Computed values

pentatantalum trisilicide (#69), Pt<sub>Si</sub> defect (10-fold site), 1 of 12 replaced | r2SCAN | cell length a 9.267 Å | b-axis length 9.271 Å | lattice constant c 11.85 Å | mean distance between the dopant and its 10 nearest neighbours 2.798 Å | ΔV/V (per-atom volumes) 0.764 %
PdAl (P213), Fe substituting for Al, 1 in 16 | r2SCAN | cell length a 4.865 Å | mean distance between the dopant and its 7 nearest neighbours 2.628 Å | ΔV/V (per-atom volumes) 0.011 %
Y3NbO7 (C2221) | r2SCAN | cell length a 7.516 Å | b-axis length 10.49 Å | lattice constant c 7.428 Å
intermetallic ScMn<sub>2</sub>Ga<sub>4</sub> (#139) | r2SCAN | cell length a 6.467 Å | lattice constant c 5.232 Å | density 6.584 g cm⁻³ | average nearest-neighbor distance ⟨d<sub>NN</sub>⟩ 2.610 Å | minimum interatomic distance 2.571 Å
hafnium titanium niobium nitride (HfTi<sub>4</sub>NbN<sub>6</sub>) (#123), Zr<sub>Ti</sub> defect (site 2 of 2), 1 of 16 replaced | PBEsol | cell length a 3.054 Å | lattice constant c 12.92 Å | mean distance between the dopant and its 6 nearest neighbours 2.216 Å | ΔV/V (per-atom volumes) 1.035 %
CdHg<sub>2</sub>SSe<sub>2</sub> (#8), As<sub>S</sub> defect, 1 of 6 replaced | r2SCAN | cell length a 7.426 Å | b-axis length 12.89 Å | lattice constant c 7.074 Å | mean distance between the dopant and its 4 nearest neighbours 2.569 Å | ΔV/V (per-atom volumes) 0.434 %
barium copper oxide (BaCu<sub>3</sub>O<sub>4</sub>) (#65), Ge<sub>Cu</sub> defect (site 2 of 2), 1 of 12 replaced | r2SCAN | cell length a 5.535 Å | b-axis length 11.13 Å | lattice constant c 3.910 Å | mean distance between the dopant and its 4 nearest neighbours 1.813 Å | ΔV/V (per-atom volumes) 0.794 %
ordered Zr<sub>1.5</sub>Ti<sub>0.5</sub>CSn (#156) | r2SCAN | cell length a 3.326 Å | lattice constant c 14.44 Å
intermetallic V<sub>11</sub>Ir (#71) | r2SCAN | cell length a 4.234 Å | b-axis length 5.969 Å | lattice constant c 12.55 Å | density 7.880 g cm⁻³ | average nearest-neighbor distance ⟨d<sub>NN</sub>⟩ 2.541 Å | minimum interatomic distance 2.527 Å
silver gallium ditelluride (#115), Pb<sub>Ag</sub> defect, 1 of 8 replaced | r2SCAN | cell length a 4.377 Å | lattice constant c 6.637 Å | mean distance between the dopant and its 4 nearest neighbours 3.078 Å | ΔV/V (per-atom volumes) 3.501 %
InGa<sub>2</sub>N<sub>2</sub>As (#156) | r2SCAN | cell length a 3.568 Å | lattice constant c 17.71 Å
L10 AuCu (#123), Si<sub>Au</sub> defect, 1 of 16 replaced | r2SCAN | cell length a 2.880 Å | lattice constant c 3.474 Å | mean distance between the dopant and its 12 nearest neighbours 2.664 Å | ΔV/V (per-atom volumes) -0.786 %
MgBi2O6 (P42/mnm) | r2SCAN | cell length a 4.846 Å | lattice constant c 9.777 Å; vs lab value: a = 4.826, c = 9.719 Å (trirutile, X-ray diffraction)
iron(III) arsenate (#2), Mn<sub>Fe</sub> defect, 1 of 10 replaced | HSE06 | cell length a 5.420 Å | b-axis length 5.499 Å | lattice constant c 6.502 Å | mean distance between the dopant and its 5 nearest neighbours 1.938 Å | ΔV/V (per-atom volumes) -0.559 %
ordered In<sub>0.75</sub>Al<sub>0.25</sub>As<sub>0.5</sub>Sb<sub>0.5</sub> (#38), Pb<sub>In</sub> defect (site 2 of 2), 1 of 12 replaced | r2SCAN | cell length a 4.395 Å | b-axis length 8.904 Å | lattice constant c 12.52 Å | mean distance between the dopant and its 4 nearest neighbours 2.871 Å | ΔV/V (per-atom volumes) 1.325 %
magnesium titanium oxide (MgTi<sub>2</sub>O<sub>4</sub>) (#160), S<sub>O</sub> defect (site 4 of 4), 1 of 16 replaced | r2SCAN | cell length a 5.979 Å | lattice constant c 15.18 Å | mean distance between the dopant and its 4 nearest neighbours 2.320 Å | ΔV/V (per-atom volumes) 3.465 %
intermetallic MgZr<sub>12</sub>Al<sub>3</sub> (#123), In<sub>Al</sub> defect (site 2 of 2), 1 of 6 replaced | r2SCAN | cell length a 4.416 Å | lattice constant c 17.62 Å | mean distance between the dopant and its 12 nearest neighbours 3.140 Å | ΔV/V (per-atom volumes) 0.796 %
CsCl-type LuCd | r2SCAN | cell length a 3.644 Å | density 9.862 g cm⁻³ | average nearest-neighbor distance ⟨d<sub>NN</sub>⟩ 3.156 Å | minimum interatomic distance 3.156 Å; vs lab value: a = 3.64 Å (CsCl type, 298 K)
intermetallic YZnSn (#194) | r2SCAN | cell length a 4.452 Å | lattice constant c 16.18 Å
intermetallic TaW<sub>2</sub>Mo (#44) | r2SCAN | cell length a 3.193 Å | b-axis length 4.519 Å | lattice constant c 9.021 Å
ordered Ta<sub>0.8</sub>Nb<sub>0.2</sub>N (#8) | r2SCAN | cell length a 12.61 Å | b-axis length 2.940 Å | lattice constant c 5.851 Å
intermetallic ScMnNi<sub>4</sub> (#216) | r2SCAN | cell length a 6.729 Å
dirhodium trioxide(II) | r2SCAN | cell length a 7.265 Å | b-axis length 5.183 Å | lattice constant c 5.389 Å | density 8.308 g cm⁻³ | average nearest-neighbor distance ⟨d<sub>NN</sub>⟩ 2.003 Å | minimum interatomic distance 1.988 Å; vs lab value: a = 7.243, b = 5.169, c = 5.381 Å (diffraction, on the paper's own axes), density 8.28 g/cm³ (high-pressure orthorhombic, directly measured density)
V2RuBaO8 (P-3m1) | r2SCAN | cell length a 5.509 Å | lattice constant c 7.144 Å
Sc<sub>6</sub>ZnGeN<sub>8</sub> (#111) | HSE06 | cell length a 4.804 Å | lattice constant c 9.488 Å
intermetallic RhPd<sub>6</sub>Ni (#123) | PBEsol | cell length a 3.824 Å | lattice constant c 7.656 Å
intermetallic Fe<sub>2</sub>Co<sub>3</sub>Pd (#156), Ni<sub>Co</sub> defect (site 3 of 3), doped with 8.33% nickel | PBEsol | cell length a 2.541 Å | lattice constant c 12.33 Å | mean distance between the dopant and its 12 nearest neighbours 2.543 Å | ΔV/V (per-atom volumes) -0.173 %
titanium germanide (Ti<sub>2</sub>Ge) (#129) | PBEsol | cell length a 3.650 Å | lattice constant c 7.121 Å
ordered Ta<sub>0.25</sub>Nb<sub>0.75</sub>Co<sub>2</sub> (#156) | r2SCAN | cell length a 4.787 Å | lattice constant c 7.886 Å
SrBi2S4 (Cmcm), As substituting for S (next to 4 Bi), 12.5% As | HSE06 | cell length a 4.063 Å | b-axis length 13.48 Å | lattice constant c 13.65 Å | mean distance between the dopant and its 4 nearest neighbours 2.924 Å | ΔV/V (per-atom volumes) 1.966 %
Ba2BiNbO6 (R-3) | HSE06 | cell length a 6.073 Å | lattice constant c 14.68 Å
yttrium copper silicide (Y<sub>3</sub>Cu<sub>4</sub>Si<sub>4</sub>) (#12), Zn<sub>Cu</sub> defect, 1 of 12 replaced | PBEsol | cell length a 7.665 Å | b-axis length 13.56 Å | lattice constant c 4.108 Å | mean distance between the dopant and its 5 nearest neighbours 2.515 Å | ΔV/V (per-atom volumes) 0.545 %